First-principles data

According to DFT (PBE), ordered W₀.₅Mo₀.₅N in No. 25 (under uniaxial strain of -0.5% in the [001] direction) has a density of states within about 0.2 eV of the Fermi level of 0.531 states/eV per atom, a mean Fermi velocity of 5.372 10⁵ m/s, an energy relative to the unstrained cell of 0.426 meV/atom and a uniaxial stress, positive in tension of -2.584 GPa.
At the PET-OMat-S (machine-learned potential) level, NbVN₂ in No. 25 (+2.25% isotropic strain within the (001) plane) shows an energy relative to the unstrained cell of 22.17 meV/atom and a mean in-plane stress, positive in tension of 15.23 GPa.
According to DFT (PBE), LiC in Immm has a volume of 11.8 Å³/atom. Measurements on LiC (Immm) find a volume of 11.99 Å³/atom (diffraction).
According to DFT (PBEsol), In₂AlAs₃ in No. 156 (using the In₂AlP₃ cell parameters) has a lowest optical phonon at the zone centre (negative if imaginary) of 24.69 cm⁻¹.
At the DFT (PBEsol) level, LiBr in No. 225 (using the LiCl cell parameters) shows a mean distance to the nearest neighbour of 2.530 Å and a mean distance from the Br site to its 6 nearest neighbours of 2.530 Å.
At the HSE06@PBE level, ordered Ba₀.₅Sr₀.₅ZrO₃ in No. 63 shows a calculated band gap of 5.27 eV.
At the PET-OMat-S (machine-learned potential) level, BaEuSi₄ in No. 164 shows an elastic constant C44 of 47.46 GPa.
At the hybrid DFT (HSE06) level, ordered Sn₀.₂₅Ge₀.₇₅ in No. 187 shows a calculated band gap of 0.00 eV.
At the DFT (PBE) level, beta-tridymite SiO₂ shows a calculated smallest direct gap of 5.371 eV. When SiO2 (P42/mnm) is measured, the optical gap is 8.75 eV (single crystal, 290 K, optical absorption threshold).
According to DFT (PBEsol), ordered WGe₀.₅Si₁.₅ in No. 65 (under an applied pressure of 2.5 GPa) has a lattice constant a of 4.550 Å, a lattice constant b of 7.880 Å, a lattice constant c of 9.102 Å, a density of 10.68 g/cm³, a mean distance to the nearest neighbour of 2.595 Å and a shortest distance from Si to its first shell of neighbours of 2.583 Å.
According to DFT (r2SCAN), TiCrN₂ in No. 164 (+1% isotropic strain within the (0001) plane) has a net moment of 0.66 μB/atom.
At the rev-vdW-DF2 level, Ga₂ScB₃As₆ in No. 156 shows a density of 5.391 g/cm³, a mean distance to the nearest neighbour of 2.266 Å, a lattice constant a of 3.473 Å, a lattice constant c of 19.65 Å and a mean distance from the Sc site to its 6 nearest neighbours of 2.732 Å.
At the PBE+D3(BJ) level, S in No. 152 shows a volume of 23.8 Å³/atom. In the lab, S (Fddd) shows a volume of 26.15 Å³/atom (293 K, diffraction).
At the rev-vdW-DF2 level, ordered PbSe₀.₂₅S₀.₇₅ in No. 123 (remark: doubtful: the gap is so narrow that the bands may be inverted) shows a mean electron mass of 0.15 m_e.
At the hybrid DFT (HSE06) level, ordered Ge₀.₇Si₀.₃ in No. 160 (under uniaxial strain of +3% in the [0001] direction) shows a calculated band gap of 0.74 eV.
According to DFT (r2SCAN), zinc-blende Si₀.₅Ge₀.₅ (under an applied pressure of 2 GPa) has an enthalpy relative to the wurtzite structure of -14.28 meV/atom.